Computed values

crystal, space group, system, functional, remark, mean atomic volume [Å^3/atom], measured
Br3F, "Cmc21, orthorhombic", -, r2SCAN+D3(BJ), -, 27.4, -
chalcopyrite AgInSe2, I-42d, +2.4% uniaxial strain along [001], DFT-HSE06, -, 28.4, unstrained AgInSe2 (I-42d): volume 27.00 Å³/atom (diffraction)
Au2SnBi, "Pmma, orthorhombic", -, DFT-PBEsol, -, 23.9, -
S, "P21/c, monoclinic", +2% biaxial strain in the (010) plane, PET-OMAD-S+D3(BJ) (machine-learned potential), doubtful: it relaxed to a cell whose proportions differ from the given one's by over 8%, 21.3, unstrained S (P21/c): volume 24.30 Å³/atom (diffraction)
α-CV2, -, at 5 GPa, DFT-r2SCAN, -, 10.6, CV2 (Pbcn) at ambient pressure: volume 10.99 Å³/atom (diffraction)
In3PAs2, "I-4m2, tetragonal", -, MN15, -, 26.8, -
BaCaTi2O6, "Amm2, orthorhombic", -3% biaxial strain in the (010) plane, DFT-PBEsol, -, 11.6, -
Ta3AgAu, "Cm, monoclinic", -, EAM (force field), doubtful: it relaxed to a cell whose proportions differ from the given one's by over 8%, 18.2, -
Hf2AlO, "P63/mmc, hexagonal", -, r2SCAN+rVV10, -, 15.2, -
D022 VAl3, "I4/mmm, tetragonal", -, HSEsol, -, 14.1, -
Pt2HgSn4, "R-3m, rhombohedral", -, OFR2, -, 23.0, -
LaMgGeI, R-3m, -, r2SCAN+D3(BJ), -, 31.3, -
ScHfN, "P-6m2, hexagonal", at 5 GPa, DFT-r2SCAN, -, 14.9, -
Lu2NiO4, "Fmmm, orthorhombic", -, PET-OMat-S (machine-learned potential), -, 11.7, -
MgHf2Pt4Zn, "R-3m, rhombohedral", -, optB88-vdW, -, 16.9, -
Ga5PAs4, "Imm2, orthorhombic", -1.5% biaxial strain in the (001) plane, DFT-r2SCAN, -, 21.8, -